{"compound": "tetragonal WCrO6", "space_group": "P4/mmm", "method": "PBE", "remark": "doubtful", "largest spin moment on one atom [μB]": 0.083}
{"compound": "Li2VMo2O8", "space_group": "P1", "method": "r2SCAN", "largest spin moment on one atom [μB]": 1.930}
{"compound": "orthorhombic MnCoF2Cl2", "space_group": "Cmmm", "method": "rSCAN", "largest spin moment on one atom [μB]": 4.502}
{"compound": "MnP-type FeAs", "space_group": "Pnma", "system": "+2.4% biaxial strain in the (010) plane, other dimensions held", "method": "LDA", "remark": "doubtful: the smearing may have much effect on the result", "largest spin moment on one atom [μB]": 1.085, "observed": "unstrained FeAs (MnP type, Pnma): ordered moment 0.5 μB (for Fe, double-helical magnetic order)"}
{"compound": "rhombohedral Fe2Co4InSi", "space_group": "R-3m", "method": "r2SCAN", "largest spin moment on one atom [μB]": 3.023}
{"compound": "tetragonal Sr2MnVO6", "space_group": "P4/mmm", "system": "under 4 GPa", "method": "PBEsol", "remark": "doubtful", "largest spin moment on one atom [μB]": 2.630}
{"compound": "rhombohedral Sb2MnFeO6", "space_group": "R3", "method": "LDA+U", "remark": "not the ground state", "largest spin moment on one atom [μB]": 3.450}
{"compound": "orthorhombic BaY2FeO5", "space_group": "Immm", "method": "LDA+U", "largest spin moment on one atom [μB]": 3.656}
{"compound": "Gd2CuO4", "space_group": "I4/mmm", "method": "PW91", "largest spin moment on one atom [μB]": 6.881}
{"compound": "tetragonal spinel trimanganese tetroxide", "system": "biaxially strained by +2% in the (100) plane", "method": "HSE06", "remark": "not the ground state", "largest spin moment on one atom [μB]": 4.027, "observed": "unstrained Mn3O4 (hausmannite, I41/amd): ordered moment 4.34 μB (for Mn, 4.7 K, tetrahedral A site)"}
{"compound": "cubic YCr3Co4O12", "space_group": "Im-3", "method": "r2SCAN", "largest spin moment on one atom [μB]": 2.970}
{"compound": "trigonal Ge2V2Te5", "space_group": "P-3m1", "system": "P-3m1-type order, 43% pairs of dissimilar atoms", "method": "HSEsol", "largest spin moment on one atom [μB]": 2.495}
{"compound": "PdCrO2", "space_group": "C2/m", "system": "+3% uniaxial strain along [010], other dimensions held", "method": "LDA", "largest spin moment on one atom [μB]": 2.509, "observed": "unstrained PdCrO2 (delafossite, R-3m): ordered moment 2.2 μB (single crystal, for Cr, 2 K, single-crystal neutron diffraction)"}
{"compound": "trigonal MnHgSSe", "space_group": "P3m1", "system": "under 2 GPa", "method": "RPBE", "largest spin moment on one atom [μB]": 4.165}
{"compound": "orthorhombic Mg2BiVO6", "space_group": "Cmcm", "method": "r2SCAN", "largest spin moment on one atom [μB]": 0.000}
{"compound": "orthorhombic NaCr2O4", "space_group": "Imma", "method": "PBEsol", "remark": "not the ground state", "largest spin moment on one atom [μB]": 2.308}